DFT (LDA) run on BiO6PPb [#149] (remark: without LO-TO splitting) finished: highest Γ-point phonon frequency = 693 1/cm
PET-OMat-S (machine-learned potential) run on Fe4Al3 [I4/mmm] (remark: without LO-TO splitting) finished: highest Γ-point phonon frequency = 368 1/cm
DFT-PBEsol run on SiO2 (silicon dioxide) [#141], +1% [100] uniaxial strain, lateral dimensions fixed (remark: without LO-TO splitting) finished: highest Γ-point phonon frequency = 1226 1/cm [experiment: unstrained SiO2 (rutile (stishovite), P42/mnm): highest zone-centre phonon 967 cm⁻¹ (Raman scattering)]
MACE-MPA-0+D3(BJ) (machine-learned potential) run on Mg4Zn3O7 [R3m] (remark: without LO-TO splitting) finished: highest Γ-point phonon frequency = 593 1/cm
PET-OMat-S (machine-learned potential) run on Se5Sn4TeZn2 [#156] (remark: without LO-TO splitting) finished: highest Γ-point phonon frequency = 227 1/cm
DFT-PBEsol run on Ti8W [I4/mmm] (remark: without LO-TO splitting) finished: highest Γ-point phonon frequency = 247 1/cm
PET-OMat-S (machine-learned potential) run on AlIr6Li5 [#71] (remark: without LO-TO splitting) finished: highest Γ-point phonon frequency = 530 1/cm
SevenNet-l3i5 (machine-learned potential) run on ordered Cs1.5Rb0.5S [#115] (remark: without LO-TO splitting) finished: highest Γ-point phonon frequency = 155 1/cm